Simulation summary

1. tantalum titanium silicide TaTi₃Si₄ [Pm]: SevenNet-l3i5 (machine-learned potential) volume 15.0 Å³ per atom
2. hafnium tungsten zirconium carbide HfWZr₂C₄ [Pmmm]: r2SCAN volume 12.1 Å³ per atom
3. tungsten gallium carbide W₂GaC [P6₃/mmc]: optB88-vdW volume 13.6 Å³ per atom
4. SnSi₄GeC₄ [Cm]: PBEsol volume 13.0 Å³ per atom
5. sodium gold tin telluride NaAu₃SnTe₄ [P-43m]: MS1 volume 31.4 Å³ per atom
6. ordered AlAs₀.₆Sb₀.₄ [I-4m2]: PBEsol volume 25.2 Å³ per atom
7. calcium cadmium zinc telluride CaCd₂Zn₂Te₅ [R3m], +0.75% axial strain in the [0001] direction: PET-MAD-S 1.6 (machine-learned potential) volume 34.1 Å³ per atom
8. Co-Pd compound CoPd₅ [P-62m]: SevenNet-0 (machine-learned potential) volume 14.9 Å³ per atom
9. Zn-Ag-Al compound Zn₃Ag₃Al₂ [P-62m]: PET-OMAD-S (machine-learned potential) volume 15.8 Å³ per atom
10. Fe2CoNi [F222]: MEAM (force field) volume 11.5 Å³ per atom
11. NbWTiC3 [P3m1]: PBEsol volume 13.1 Å³ per atom
12. SnGe [P-6m2], -2% uniaxial strain along [0001]: optPBE-vdW volume 29.9 Å³ per atom
13. Cd₇Se₃Te₄ [R3m]: HISS volume 32.0 Å³ per atom
14. barium zinc oxide [Cmcm], -1% (010) biaxial strain: HSE06 volume 15.3 Å³ per atom [expt.: unstrained BaZnO2 (P3121): volume 17.00 Å³/atom (diffraction)]
15. thallium bismuth fluoride TlBiF₆ [R-3m]: LDA volume 15.4 Å³ per atom
16. orthorhombic disilver sulfate: PBEsol volume 13.6 Å³ per atom [expt.: volume 13.40 Å³/atom (diffraction)]
17. CuSc₄C₂S [P-6m2]: PBEsol volume 15.2 Å³ per atom
18. Hf2PdH2 [I4/mmm]: OFR2 volume 12.2 Å³ per atom
19. TaCu3 [P4/mmm]: PBEsol volume 13.3 Å³ per atom
20. Tl6WO12 [R-3]: r2SCAN volume 13.6 Å³ per atom
21. Ca-Tl-Al compound Ca₂Tl₃Al [Cm]: MACE-MPA-0 (machine-learned potential) volume 27.8 Å³ per atom
22. MgCdSi₂As₄ [I-4], +2.4% axial strain in the [110] direction: PBEsol volume 23.6 Å³ per atom
23. Sr2SnI6 [C2/m]: rVV10 volume 44.0 Å³ per atom
24. magnesium iron oxide MgFe₂O₃ [C2/m], 3 GPa: PBEsol (remark: not the ground state) volume 9.3 Å³ per atom
25. InTe [Fm-3m], -3% uniaxial strain along [111]: HISS volume 29.6 Å³ per atom [expt.: unstrained InTe (Fm-3m): volume 29.22 Å³/atom (diffraction)]
26. C54 titanium digermanide, -2% (100) biaxial strain: PET-OMat-S (machine-learned potential) volume 15.7 Å³ per atom [expt.: unstrained TiGe2 (Fddd): volume 15.97 Å³/atom (diffraction)]
27. Hf-Pt-Ni-Zn compound HfPtNiZn [Imm2]: SG4 volume 14.8 Å³ per atom
28. barium silver oxide BaAgO₂ [Cmcm]: MACE-MPA-0 (machine-learned potential) volume 18.9 Å³ per atom
29. Nb-Zn-Ga compound NbZn₂Ga [P4/mmm], -0.75% axial strain in the [100] direction: PBEsol volume 14.7 Å³ per atom
30. LaZnGa2Al4 [P4/mmm]: r2SCAN volume 19.3 Å³ per atom
31. Ir2CuZn [P4mm], +0.75% uniaxial strain along [100]: optB88-vdW volume 14.0 Å³ per atom
32. niobium osmium phosphide NbOsP [F-43m]: PET-OMat-S (machine-learned potential) volume 17.3 Å³ per atom